Within GGA-PBEsol, NbSe12Y6 (#148) is found to have a cell volume per atom of 26 Å³ per atom.
Within r²SCAN, Cd2HgTe3 (#139) is found to have a computed VBM–CBM gap of 0.0 eV.
Within M11-L, MnSbTi (#129) (+3.38% shear, axes [001] and [100]) is found to have a density of electronic states g(E) within roughly 0.2 eV on either side of the Fermi level of 0.473 states/eV per atom.
Within EAM (force field), Cu8Fe (#139) is found to have a lowest zone-center optical phonon frequency (negative if imaginary) of 131.1 cm⁻¹.
Ba5OSSb2 (#123) was studied in MACE-MPA-0 (machine-learned potential), where its lowest zone-center optical phonon frequency (negative if imaginary) equals -98.04 cm⁻¹.
Within HSE12s, B2Co3Ti (#191) (remark: doubtful: the cell isn't fully relaxed) is found to have a computed VBM–CBM gap of 0.0 eV.
Within BEEF-vdW, PtHg5 (P-62m) is found to have a density of electronic states g(E) within roughly 0.2 eV on either side of the Fermi level of 0.429 states/eV per atom.
Si4Ti2VZr (#47) was studied in PET-OMat-S (machine-learned potential), where its formation energy per atom equals -0.4 eV atom⁻¹.
Within r2SCAN+rVV10, orthorhombic GeS (Pnma) is found to have a hole effective mass (harmonic mean over directions) of 1.024 m₀. Measurements on it find a hole mass of 2.44 m_e (orthorhombic layered, along c, 77 K, ARPES).
Within r²SCAN, B4Mo3Pt (#47) ([100] axis strained uniaxially by +1%) is found to have a unit-cell parameter a of 3.099 Å, a unit-cell parameter b of 3.187 Å, a c of 8.463 Å, a ρ of 10.45 g/cc, a mean distance to the closest neighbouring atom of 2.070 Å and a smallest first-neighbour distance of platinum of 2.354 Å.
Cu2GeTe3 (Imm2) was studied in GAM (remark: doubtful: it includes the strain energy of another functional's geometry), where its E − E(Cc) equals -2.55 meV atom⁻¹.
Li2NbS4V (#187) was studied in PBEsol+DMFT, where its largest lasting magnetic moment of any d shell in the paramagnetic regime equals 0.163 Bohr magnetons and its largest unscreened (instantaneous) d-shell local moment equals 1.836 Bohr magnetons.
BaCaCdP2 (#36) (at the lattice parameters of BaCaZnP2) was studied in B1WC, where its computed smallest valence-to-conduction band gap at the same k-point equals 1.867 eV.
MoRuCoAl (Pmmm) was studied in GGA-PBEsol, where its cell volume per atom equals 13 Å³ per atom.
Lu2SSe2 (#71) ([001] axis strained uniaxially by +1%) was studied in AM05, where its computed VBM–CBM gap equals 0.8 eV.
ordered Zr0.5Ti0.5GeO4 (#82) (-1.2% isotropic strain within the (001) plane) was studied in HSE, where its strain perpendicular to the (001) plane equals 1.246 %.